Calculated properties

Task: estimate the r²SCAN result for LiPbAs in P63mc.
Answer: minimum directional electron effective mass 0.31 m_e, maximum directional electron effective mass 0.38 m_e, conduction-band density of states effective mass 1.09 m_e, vertical energy gap from the conduction band edge to the next band up 1.16 eV, minimum energy separation to the next conduction band for states near the CBM 0.90 eV and lowest hole effective mass in any crystal direction 0.19 m_e

Task: estimate the PET-MAD, harmonic, on a structure that the potential relaxed and DFT didn't result for Th2RuN3 in Immm (element: N).
Answer: lowest Γ-point optical phonon frequency from a machine-learned potential (negative if imaginary) 93 cm⁻¹, MLIP highest zone-center phonon frequency without the non-analytical correction 761 cm⁻¹, MLIP-predicted frequency of the softest cell-doubling mode (negative for an unstable mode) 58 cm⁻¹, most negative phonon frequency (MLIP, 0 if no imaginary modes) 0 cm⁻¹, highest phonon wavenumber calculated with a machine-learning force field 881 cm⁻¹ and MLIP-predicted mean phonon wavenumber 275 cm⁻¹

Q: What does HSE06+D3 give for claudetite (arsenious oxide) in P21/c?
A: The calculated VBM–CBM gap is 5.04 eV.
Experiment gives it a band gap of 4.0 eV (monoclinic).

Q: What does r²SCAN+rVV10 give for Rb2AgAsCl6 in Fm-3m?
A: The me* is 0.36 m_e.

Q: What does r²SCAN+rVV10 give for RbZnP in P4/nmm?
A: The net magnetization is 0.00 μB per atom.

Task: estimate the r²SCAN+rVV10 result for LaCoC in P42/mmc.
Answer: formation enthalpy -0.20 eV atom⁻¹

Q: What does HSE give for distorted antiperovskite Ca3AsN?
A: The calculated smallest valence-to-conduction band separation at the same k-point is 1.70 eV, the theoretical density is 3.24 g/cm^3 and the energy relative to the most stable decomposition products is -135 meV atom⁻¹.

Q: What does HSE give for Ca2AsCl in R-3m?
A: The calculated smallest valence-to-conduction band separation at the same k-point is 2.13 eV.

Task: estimate the r²SCAN+rVV10 result for Cs2KO(NO2) in I4cm.
Answer: net magnetization 0.00 μB per atom

Q: What does r²SCAN+rVV10 give for PrYCl6 in P-6 (remark: 4f levels left out)?
A: The calculated VBM–CBM gap is 4.66 eV.

Q: What does r²SCAN give for MgGa2 in P63/mmc?
A: The average volume per atom is 18.4 Å3/atom.
In the lab, it shows a volume of 19.01 Å³/atom (diffraction).

Q: What does r²SCAN with independent particles and HSE06's gap, at long wavelengths give for PbZrS3 in Pnma (gap: HSE06, wavelength: 589, thickness: 500)?
A: The static refractive index in the independent-particle approximation is 3.17 and the long-wavelength birefringence in the independent-particle approximation is 0.025.